Computed values

Hf2TaNb2C5 (C2/m), +1.12% shear strain between [100] and [010]
functional: r2SCAN
⟨d_NN⟩: 2.245 Å
d_min(Ta–first shell): 2.229 Å
maximum first-shell bond length around tantalum: 2.251 Å

ordered Ga1.5Al0.5O3 (#8), +1.6% uniaxial strain along [010]
functional: PBE
remark: doubtful
hole conductivity effective mass (directional harmonic mean): 3.760 m_e

zinc-blende magnesium sulphide
functional: PBEsol
remark: without LO-TO splitting
highest phonon wavenumber at q = 0 (without LO–TO splitting): 332 cm⁻¹
lab value: MgS (Fm-3m): highest zone-centre phonon = 240 cm⁻¹ (infrared spectroscopy)

ordered Mg0.25Cd0.75Se (#38), -1.5% uniaxial strain along [100]
functional: PBE
lattice constant a: 4.291 Å
cell parameter along the b axis: 8.697 Å
c-axis length: 12.41 Å
density: 4.857 g/cm3
⟨d_NN⟩: 2.640 Å
d_min(Cd–first shell): 2.667 Å

Mo3WS4Se4 (#6), -2% biaxial strain in the (001) plane
functional: rev-vdW-DF2
lattice constant a: 5.486 Å
cell parameter along the b axis: 3.169 Å
c-axis length: 12.85 Å
density: 6.805 g/cm3
⟨d_NN⟩: 2.442 Å
d_min(S–first shell): 2.399 Å

cubic hafnia
functional: PBEsol
remark: without LO-TO splitting
highest phonon wavenumber at q = 0 (without LO–TO splitting): 590 cm⁻¹
lab value: HfO2 (monoclinic, P21/c): highest zone-centre phonon = 774 cm⁻¹ (highest Raman-active mode, Raman spectroscopy)

FeB (iron monoboride) (#62)
functional: PBEsol
lattice constant a: 5.315 Å
cell parameter along the b axis: 2.941 Å
c-axis length: 3.958 Å
density: 7.157 g/cm3
⟨d_NN⟩: 1.955 Å
d_min(Fe–first shell): 2.117 Å
lab value: a = 5.501, b = 2.948, c = 4.06 Å (powder X-ray diffraction, on the paper's own axes), density = 6.75 g/cm³

ZrTiSi2 (Pmc21), -1.2% biaxial strain in the (001) plane
functional: PBEsol
maximum first-shell bond length around silicon: 2.856 Å
(001) out-of-plane strain: 1.064 %

A15 Mo3Ga (Pm-3n), +1% biaxial strain in the (001) plane
functional: PBE
atomic volume: 16 A^3/atom
lab value: unstrained Mo3Ga (Pm-3n): volume = 15.11 Å³/atom (300 K, diffraction)

GeAs2S2Te2 (#44)
functional: PET-MAD-S 1.6 (machine-learned potential)
enthalpy of formation: 0.1 eV/atom

RuNbO4 (ruthenium niobium oxide) (#65), +2.4% biaxial strain in the (100) plane
functional: PBEsol
total magnetic moment per atom: 0.0 Bohr magnetons per atom

CdPbSeTe (#160), -1.6% uniaxial strain along [0001]
functional: PBEsol0
calculated direct band gap: 1.780 eV

LaLuO3 (P3m1), +1.6% uniaxial strain along [0001], other dimensions held
functional: SevenNet-l3i5+D3(BJ) (machine-learned potential)
strain energy: 1.691 meV per atom
uniaxial stress (tension positive): 2.309 GPa

Ba2OTe (#166), +1.5% biaxial strain in the (11-20) plane, other dimensions held
functional: PBE
remark: without LO-TO splitting
highest phonon wavenumber at q = 0 (without LO–TO splitting): 205 cm⁻¹

NiCu intermetallic (#65)
functional: PBEsol
remark: doubtful
density of states within about 0.2 eV of the Fermi energy: 0.871 states/eV per atom

ZnMgPI, two-dimensional structure, +3% uniaxial strain in its plane, at right angles to a shortest lattice vector
functional: LDA
remark: doubtful
CBM depth below vacuum: 2.5 eV